Computed values

CHGNet 0.3.0 (machine-learned potential) gives caesium auride [Pm-3m] an atomic volume of 42.9 A^3/atom. Experimentally, it has a volume of 38.60 Å³/atom (293 K, diffraction).

HSEsol gives dicopper oxide [Pn-3m] (under biaxial strain of -0.5% in the (001) plane) a computed Eg (direct) of 2.075 eV. When unstrained Cu2O (Pn-3m) is measured, the band gap is 2.16 eV.

PBEsol predicts that Nb2TaN3 [P-62m] (with the lattice vectors of TaW2N3) has an electronic DOS in a window of about ±0.2 eV centered on the Fermi energy of 0.081 states/eV per atom.

PBEsol predicts that ordered Mo0.5W0.5Si2 [Cmmm] (remark: doubtful) has an electronic DOS in a window of about ±0.2 eV centered on the Fermi energy of 0.084 states/eV per atom.

PBEsol gives zinc monoxide (under biaxial strain of -1.6% in the (0001) plane) an energy difference ΔE with respect to the unstrained lattice of 4.847 meV/atom and a mean in-plane stress (negative in compression) of -3.429 GPa.

PBE gives YScN2 [R3m] an atomic volume of 16.4 A^3/atom.

PBEsol predicts that aluminium diboride [P6/mmm] has a room-temperature resistivity of 3.7 μΩ-cm.

mBJ predicts that TiSi2C3 [P3m1] (under biaxial strain of +1.5% in the (0001) plane) has a computed Eg (direct) of 1.750 eV.